DFT results

r2SCAN+rVV10 predicts that Cd9Au2Ti2 (I4/mmm) has a volume per atom of 19.8 Å³ per atom. r2SCAN+rVV10 gives AlSiS3 (P-31m) a volume per atom of 19.6 Å³ per atom. rev-vdW-DF2 gives PbIBr (Pmn21) a volume per atom of 37.2 Å³ per atom. DFT (r2SCAN) gives Al5Ni2La (Immm) a volume per atom of 17.0 Å³ per atom. DFT (r2SCAN) gives PrMgPdZn3 (Amm2) a volume per atom of 18.6 Å³ per atom. r2SCAN+D4 predicts that Ga2Se3 (C2/m) has a volume per atom of 26.0 Å³ per atom. When Ga2Se3 (Cc) is measured, the volume is 24.56 Å³/atom (diffraction). DFT (r2SCAN) predicts that Sn2Ca5As6 (Pbam) has a volume per atom of 25.9 Å³ per atom. DFT (r2SCAN) predicts that ZnTbAsO (P4/nmm) has a volume per atom of 17.3 Å³ per atom. DFT (r2SCAN) predicts that Sc3LiC4 (Immm) has a volume per atom of 11.7 Å³ per atom. DFT (r2SCAN) gives AgCaSb (P-62m) a volume per atom of 24.8 Å³ per atom. Experiment gives AgCaSb (Pnma) a volume of 24.75 Å³/atom (diffraction). DFT (r2SCAN) predicts that ScLiSe2 (P-3m1) has a volume per atom of 22.6 Å³ per atom. r2SCAN+U predicts that CrSbO4 (Cmmm) has a volume per atom of 10.8 Å³ per atom. DFT (r2SCAN) predicts that Ba2TlTeO6 (R-3) has a volume per atom of 15.8 Å³ per atom. DFT (r2SCAN) gives Zn2CaNaGe2 (P-3m1) a volume per atom of 20.4 Å³ per atom. DFT (r2SCAN) predicts that GaZnCu2 (Pnma) has a volume per atom of 12.8 Å³ per atom. DFT (r2SCAN) gives La2Ca2N3 (R-3m) a volume per atom of 21.3 Å³ per atom. DFT (r2SCAN) predicts that Al3Y (I4/mmm) has a volume per atom of 19.9 Å³ per atom. hybrid DFT (HSE06) gives Ca2CN2F2 (C2/m) a volume per atom of 16.3 Å³ per atom. DFT (r2SCAN) predicts that PtSc (P213) has a volume per atom of 18.4 Å³ per atom. When PtSc (Pm-3m) is measured, the volume is 17.48 Å³/atom (diffraction). r2SCAN+rVV10 predicts that CdMnCaP2 (P21/m) has a volume per atom of 20.7 Å³ per atom. hybrid DFT (HSE06) gives PtTlNaSe2 (Cmc21) a volume per atom of 25.3 Å³ per atom. r2SCAN+rVV10 predicts that CuSrTeF (P4/nmm) has a volume per atom of 20.3 Å³ per atom. DFT (r2SCAN) gives Li4TeO5 (P-1) a volume per atom of 9.1 Å³ per atom. In the lab, Li4TeO5 (P-1) shows a volume of 9.12 Å³/atom (diffraction). DFT (PBE) predicts that Cd3Na (Pm-3m) has a volume per atom of 24.0 Å³ per atom. DFT (r2SCAN) predicts that OsTi3Na4O12 (Pc) has a volume per atom of 10.9 Å³ per atom. r2SCAN+rVV10 gives AgSbI4 (Cmcm) a volume per atom of 37.6 Å³ per atom. DFT (r2SCAN) predicts that Sr2K7P (P-3m1) has a volume per atom of 63.6 Å³ per atom. r2SCAN+rVV10 gives CrCl2 (P42/mnm) a volume per atom of 22.7 Å³ per atom. As measured, CrCl2 (Pnnm) has a volume of 23.00 Å³/atom (diffraction). r2SCAN+rVV10 gives BeMgTe2 (I-42d) a volume per atom of 27.4 Å³ per atom. DFT (r2SCAN) gives Li3Al2Nb3O12 (R-3) a volume per atom of 9.6 Å³ per atom. r2SCAN+D4 gives NO2Br (Pmmn) a volume per atom of 20.1 Å³ per atom. DFT (r2SCAN) gives Ti4Mo3Zn (Im-3m) a volume per atom of 15.5 Å³ per atom.